First-principles data

elpasolite Cl₆Cs₂InNa | PET-OMat-S (machine-learned potential) | mean atomic volume 31.1 A^3/atom
AlC₃Mo₄ (P6₃/mmc, hexagonal), under uniaxial strain of -1.5% in the [112̄0] direction | DFT-PBEsol | mean atomic volume 11.8 A^3/atom
Ta6AgAl (Pm-3), +0.75% biaxial strain in the (001) plane | PET-OMat-S (machine-learned potential) | mean atomic volume 18.0 A^3/atom
Bi₂ClP (P3m1, trigonal) | rev-vdW-DF2 | mean atomic volume 28.1 A^3/atom
orthorhombic GeSe, under uniaxial strain of +1.5% in the [001] direction | rev-vdW-DF2 | mean atomic volume 23.8 A^3/atom [observed: unstrained GeSe (Pnma): volume = 22.57 Å³/atom (diffraction)]
Br₆Cs₂InLi (Fm3̄m, cubic), under 1.5 GPa | DFT-PBEsol | mean atomic volume 29.7 A^3/atom
ZrCo3B2 (P6/mmm) | SevenNet-l3i5 (machine-learned potential) | mean atomic volume 10.4 A^3/atom [observed: volume = 10.39 Å³/atom (diffraction)]
Cr₂HfN₃ (I4/mmm, tetragonal) | DFT-PBEsol | mean atomic volume 9.8 A^3/atom
shandite-type Ni₃S₂Sn₂ (R3̄m, rhombohedral) | DFT (LDA) | mean atomic volume 15.3 A^3/atom [observed: volume = 16.19 Å³/atom (diffraction)]
BiFeO3 (R3c), -1% biaxial strain in the (0001) plane | DFT-PBE (remark: not the ground state; doubtful) | mean atomic volume 12.3 A^3/atom [observed: unstrained BiFeO3 (R3c): volume = 12.48 Å³/atom (diffraction)]
ordered MoSe₁.₂₅S₀.₇₅ (Cm, monoclinic), under uniaxial strain of -1% in the [010] direction | GFN1-xTB (tight binding) | mean atomic volume 19.1 A^3/atom
SnGe3 (P3m1) | MACE-MPA-0 (machine-learned potential) | mean atomic volume 26.3 A^3/atom